Q: What does DFT-r2SCAN give for CaTi$_2$Pt$_3$ in P4/mmm?
A: The density of states N(E) averaged over approximately E$_F$ ± 0.2 eV is 0.804 states/eV per atom.

Q: What does DFT-PBEsol give for CsCl-type ScRu?
A: The cell parameter a is 3.169 Å, the mass per unit volume is 7.618 g/cm³, the average nearest-neighbor distance is 2.745 Å and the mean nearest-neighbour (NN) distance of ruthenium for a coordination number of 8 is 2.745 Å.
In the lab, ScRu (Pm-3m) shows a = 3.203 Å (CsCl type) and a density of 7.4 g/cm³ (B2).

Task: estimate the PET-OMAD-S (machine-learned potential) result for Ti$_4$AlSn in C2/m.
Answer: formation enthalpy -0.32 eV/atom

Task: estimate the DFT-HSE06 result for tetragonal YC2 in I4/mmm (-2% uniaxial strain along [110]).
Answer: volume per atom 13.6 Å³/atom
In the lab, unstrained YC2 (I4/mmm) shows a volume of 13.95 Å³/atom (diffraction).

Task: estimate the DFT-PBEsol result for Co$_3$Cu in I4/mmm (remark: without LO-TO splitting).
Answer: highest Γ-point phonon frequency 273 cm^-1

Task: estimate the HSE03 result for NbRh$_3$In$_2$ in P4/mmm (remark: without LO-TO splitting).
Answer: highest Γ-point phonon frequency 225 cm^-1

Q: What does DFT (LDA) give for Rb$_2$TeS$_2$ in Cmc2$_1$?
A: The lowest optical phonon frequency at Γ (imaginary shown as negative) is 57.72 cm^-1.

Task: estimate the PET-OMAD-S (machine-learned potential) result for Al$_2$S$_2$Te in I4$_1$md.
Answer: elastic stiffness c44 22.69 GPa, Poisson's ratio (Voigt–Reuss–Hill average) 0.212, longitudinal sound velocity v$_l$ (polycrystalline) 4.204 km s⁻¹, polycrystalline transverse sound velocity 2.541 km s⁻¹ and Debye temperature from elastic constants 286.3 K